{"compound": "C16H28CuN2O2", "space_group": "C2/c", "system": "-1.5% biaxial strain in the (100) plane", "method": "r2SCAN+D4", "remark": "doubtful", "hole effective mass (harmonic mean over directions) [m0]": 5.885}
{"compound": "orthorhombic ZrAg3KSe2S2", "space_group": "Cmm2", "system": "biaxial ε_∥ = +3%, (001) plane", "method": "DFT-r2SCAN", "hole effective mass (harmonic mean over directions) [m0]": 0.866, "ΔE vs. the undeformed cell [meV per atom]": 8.748, "average of the two in-plane principal stresses (tension taken as positive) [GPa]": 1.649}
{"compound": "monoclinic C5H5ClISb", "space_group": "P2_1/m", "method": "DFT (LDA)", "hole effective mass (harmonic mean over directions) [m0]": 0.960}
{"compound": "triclinic CuGe2O5", "space_group": "P-1", "method": "DFT-PBEsol", "remark": "doubtful: the gap is so narrow that the bands may be inverted", "hole effective mass (harmonic mean over directions) [m0]": 2.358}
{"compound": "3R-InAgO2", "system": "biaxial ε_∥ = -3%, (11-20) plane", "method": "GAM", "remark": "doubtful", "hole effective mass (harmonic mean over directions) [m0]": 1.484}
{"compound": "C10H10I2CdN6O2", "space_group": "P-1", "method": "DFT (LDA)", "hole effective mass (harmonic mean over directions) [m0]": 0.853}
{"compound": "triclinic C4H8N3O4As", "space_group": "P1", "system": "under 0.5 GPa", "method": "rev-vdW-DF2", "remark": "doubtful", "hole effective mass (harmonic mean over directions) [m0]": 4.608}
{"compound": "trigonal HgCd2Mg3Se6", "space_group": "P3m1", "system": "under 8 GPa", "method": "SCAN", "hole effective mass (harmonic mean over directions) [m0]": 0.373}
{"compound": "orthorhombic C6H13ClN2", "space_group": "Cmc2_1", "system": "under 3 GPa", "method": "rVV10", "remark": "doubtful: two programs disagree under rVV10", "hole effective mass (harmonic mean over directions) [m0]": 4.990}
{"compound": "LaScAl2O6", "space_group": "P4/mmm", "system": "+2.25% shear strain between [100] and [001]", "method": "DFT (LDA)", "hole effective mass (harmonic mean over directions) [m0]": 0.746}
{"compound": "trigonal ordered Cd0.125Zn0.875O", "space_group": "P3m1", "method": "vdW-DF-cx", "hole effective mass (harmonic mean over directions) [m0]": 0.399}
{"compound": "monoclinic C5FeSe5", "space_group": "C2/c", "method": "MGGAC", "hole effective mass (harmonic mean over directions) [m0]": 1.303}
{"compound": "FeSi2", "space_group": "Cmce", "system": "-3% biaxial strain in the (100) plane", "method": "DFT-PBEsol", "hole effective mass (harmonic mean over directions) [m0]": 0.865, "ΔE vs. the undeformed cell [meV per atom]": 35.22, "average of the two in-plane principal stresses (tension taken as positive) [GPa]": -16.24, "lab value": "unstrained FeSi2 (Cmce): hole mass = 0.9 m_e (multi-band fit to Udono's measured conductivity)"}
{"compound": "monoclinic C12H9NOS2", "space_group": "P2_1/c", "method": "r2SCAN+rVV10", "hole effective mass (harmonic mean over directions) [m0]": 1.866}
{"compound": "orthorhombic SnSr3H2", "space_group": "Cmcm", "method": "r2SCAN+rVV10", "hole effective mass (harmonic mean over directions) [m0]": 0.559}
{"compound": "tetragonal ordered ZnSe0.2Te0.8", "space_group": "I-4", "method": "PBEsol+D3", "hole effective mass (harmonic mean over directions) [m0]": 0.203}